Calculated properties

Calculations on FeNi3 [P-6m2, no. 187] with DFT-r2SCAN yield an average volume per atom of 10.8 Å3/atom. As measured, FeNi3 (Pm-3m) has a volume of 11.14 Å³/atom (diffraction).

Calculations on AcAgTeSe [R-3m, no. 166] with r2SCAN+rVV10 yield an average volume per atom of 31.2 Å3/atom.

Calculations on Pb2B5O9I [Pnn2] with DFT-r2SCAN yield an average volume per atom of 13.1 Å3/atom. Experiment gives Pb2B5O9I (Pnn2) a volume of 12.98 Å³/atom (293 K, diffraction).

Calculations on Mo2TcSe4 [P-1, no. 2] with DFT-r2SCAN yield an average volume per atom of 22.0 Å3/atom.

Calculations on CaTi2F10 [C2, no. 5] with DFT-r2SCAN yield an average volume per atom of 15.7 Å3/atom.

With r2SCAN+rVV10, we obtain for LaSbSe [Imm2, no. 44] an average volume per atom of 27.9 Å3/atom.

With r2SCAN+rVV10, we obtain for Rb2VSe3 [C2/m, no. 12] an average volume per atom of 33.0 Å3/atom.

With r2SCAN+rVV10, we obtain for FrRb3At4 [Cmmm] an average volume per atom of 55.0 Å3/atom.

Calculations on C13H13BrN2O2 [P21, no. 4] with r2SCAN+rVV10 yield an average volume per atom of 9.7 Å3/atom.

Calculations on ScGa7 [Fm-3m] with DFT-r2SCAN yield an average volume per atom of 17.6 Å3/atom.

With r2SCAN+rVV10, we obtain for KV5Te8 [C2/m, no. 12] an average volume per atom of 26.4 Å3/atom.

With DFT-r2SCAN, we obtain for Mg2PtZn [Cmcm, no. 63] an average volume per atom of 16.9 Å3/atom.

With DFT-r2SCAN, we obtain for V2RuGe [P21/m] an average volume per atom of 13.3 Å3/atom.

With DFT-r2SCAN, we obtain for Zr12AgIn3 [P4/mmm, no. 123] an average volume per atom of 22.0 Å3/atom.

With r2SCAN+rVV10, we obtain for Ca2MgBi2 [P21/c] an average volume per atom of 31.2 Å3/atom.

With DFT-r2SCAN, we obtain for Fe2CrAl [P4/mmm] an average volume per atom of 12.0 Å3/atom.

Calculations on ScPd2Au6 [C2/m, no. 12] with DFT-r2SCAN yield an average volume per atom of 17.1 Å3/atom.

With r2SCAN+U+rVV10, we obtain for Na3Tl3MnCl8 [R-3m, no. 166] an average volume per atom of 27.2 Å3/atom.

With r2SCAN+rVV10, we obtain for Rb3SbSe4 [Pnma, no. 62] an average volume per atom of 35.7 Å3/atom.

With DFT-r2SCAN, we obtain for YScAu2Si2 [P3m1, no. 156] an average volume per atom of 19.0 Å3/atom.

Calculations on Sc6NiSn2 [P-62m, no. 189] with DFT-r2SCAN yield an average volume per atom of 22.0 Å3/atom.

With r2SCAN+rVV10, we obtain for CsNaAl2Cl8 [R-3] an average volume per atom of 27.4 Å3/atom.

Calculations on MgMoF5 [C2/c, no. 15] with r2SCAN+U yield an average volume per atom of 13.5 Å3/atom.

With r2SCAN+rVV10, we obtain for GaSiAsTe [P3m1, no. 156] an average volume per atom of 26.3 Å3/atom.

Calculations on Au4InSn2Sb [I4/mmm] with DFT-r2SCAN yield an average volume per atom of 23.0 Å3/atom.

With DFT-r2SCAN, we obtain for Mg4IrZn2 [R-3m, no. 166] an average volume per atom of 17.8 Å3/atom.

Calculations on KRuRhAs2 [I-4m2, no. 119] with DFT-r2SCAN yield an average volume per atom of 21.7 Å3/atom.

Calculations on CrPt5 [P-62m, no. 189] with DFT-r2SCAN yield an average volume per atom of 15.1 Å3/atom.

Calculations on Hf2Te3Se [P-3m1] with r2SCAN+rVV10 yield an average volume per atom of 29.6 Å3/atom.

Calculations on RbLiUBr5 [C2/c, no. 15] with r2SCAN+U yield an average volume per atom of 37.7 Å3/atom.

With r2SCAN+rVV10, we obtain for KTlZnCl4 [P21/m, no. 11] an average volume per atom of 27.5 Å3/atom.

With DFT-r2SCAN, we obtain for Nb4InC2N [P-6m2, no. 187] an average volume per atom of 13.5 Å3/atom.